orthorhombic Cu5 Nb1 Ru1 W1 (space group Pmm2) / r²SCAN / formation energy from the elements 0.31 eV/atom
tetragonal Cd1 Cu2 Sc3 (space group P4/mmm) / r2SCAN+SOC / formation energy from the elements -0.31 eV/atom
trigonal Ag2 Ba1 Sb2 Sr1 (space group P-3m1) / GW (G0W0 from r2SCAN) / computed band gap 0.54 eV
monoclinic C4HN5 (space group P21/c), +0.8% biaxial strain in the (010) plane / rVV10 / volume per atom 12.3 A^3/atom [experiment: unstrained C4HN5 (P21/c): volume 12.52 Å³/atom (110 K, diffraction)]
tetragonal Al1 Ga2 In1 P4 (space group I-4) / MACE-MPA-0 (machine-learned potential) / shear modulus (VRH average) 41.14 GPa / Hill Young's modulus EH 105.8 GPa / elastic constant C11 123.2 GPa / elastic constant C12 63.22 GPa / elastic constant C13 62.34 GPa / elastic constant C33 119.9 GPa
monoclinic Al6 Co2 Cu3 Ni1 (space group Pm) / LDA (remark: doubtful: it includes the strain energy of another functional's geometry) / formation energy from the elements -0.48 eV/atom
trigonal O1 Zr2 (space group P-3m1), on the lattice of Ti2O / r²SCAN / mean nearest-neighbor separation 2.136 Å / mean Zr-site bond distance (CN = 3) 2.136 Å
orthorhombic Hg1 Pt4 Zn3 Zr8 (space group Immm) / GGA-PBEsol / volume per atom 18.1 A^3/atom
trigonal Al2 As1 B2 N3 (space group P3m1), on the lattice of Ga2B2N3As / LDA / DOS within ~0.2 eV of EF 0.188 states/eV per atom
orthorhombic Br1 Co1 O1 (space group Pmmn) / rVV10 / DOS within ~0.2 eV of EF 0.244 states/eV per atom / shear modulus (VRH average) 32.22 GPa / Hill Young's modulus EH 81.27 GPa / VRH Poisson's ratio 0.261
C5H5ClIP (space group P21/m) / PET-OMAD-S+D3(BJ) (machine-learned potential) / volume per atom 14.6 A^3/atom
cubic Cl1 F3 Ta1 (space group Pm-3m) / r²SCAN / formation energy from the elements -2.36 eV/atom
L12 TiAl3 (space group Pm-3m), -1.5% biaxial strain in the (001) plane / rSCAN / DOS within ~0.2 eV of EF 0.543 states/eV per atom / mean carrier speed at the Fermi energy 5.393 10⁵ m/s / strain energy 5.824 meV/atom / mean biaxial stress (tension positive) -3.839 GPa
orthorhombic N1 Ta3 Zn1 (space group Cmcm) / GGA-PBEsol / volume per atom 14.0 A^3/atom
hexagonal B6 Hf2 Nb1 (space group P6/mmm) / WC / formation energy from the elements -0.96 eV/atom
thortveitite-type In2Ge2O7 (space group C2/m), -2.4% biaxial strain in the (100) plane / PBE0-1/3 / computed band gap 5.58 eV [experiment: unstrained In2Ge2O7 (C2/m): band gap 4.43 eV]